DFT results

formula	space group	system	functional	remark	result	measured
MgZnO2	P3m1	-	GGA-PBE	without LO-TO splitting	top zone-centre optical mode 512 cm⁻¹	-
LaPdFeGe₂	F222	(001)-plane biaxial strain: -2.4%, cell clamped out of plane	PET-OMat-S (machine-learned potential)	-	strain energy 11.16 meV per atom; avg. in-plane stress (+ = tension) -3.983 GPa	-
ZrSi2N4	Pm	-	HSE06@PBE	-	calculated bandgap energy 3.38 eV	-
Fe₅Co₄Ni	Cmmm	-	RPBE	-	net magnetic moment μ 2.15 μB/atom	Fe5Co4Ni (alloy, Im-3m): saturation moment per atom = 2.126 μB (300 K, VSM saturation at room temperature)